First-principles data

formula, symmetry, theory, remark, highest Γ-point phonon frequency [cm-1], experiment
aluminum molybdenum oxide Al2Mo3O12, "Pbcn, no. 60", r2SCAN meta-GGA, without LO-TO splitting, 1042, -
Sr4MgFe2O6S2, "P-4m2, no. 115", r2SCAN meta-GGA, without LO-TO splitting, 628, -
Sb2AsSe2, "C2/m, no. 12", r2SCAN+rVV10, without LO-TO splitting, 251, -
Nd2Co(SO4)2(TeO3)2, "P-1, no. 2", r2SCAN+U, without LO-TO splitting, 1167, -
potassium iron fluoride KFeF3, "Cmmm, no. 65", r2SCAN+U, has imaginary modes; without LO-TO splitting, 459, -
strontium iron iridium oxide SrFeIrO6, "P312, no. 149", r2SCAN+U, without LO-TO splitting, 707, -
Ba2DySbO6, "Fm-3m, no. 225", r2SCAN meta-GGA, without LO-TO splitting, 764, -
inverse spinel Zn2SnO4, "Imma, no. 74", r2SCAN meta-GGA, without LO-TO splitting, 648, "Zn2SnO4 (inverse spinel, Fd-3m): highest zone-centre phonon = 667 cm⁻¹ (ceramic, 300 K, Raman spectroscopy)"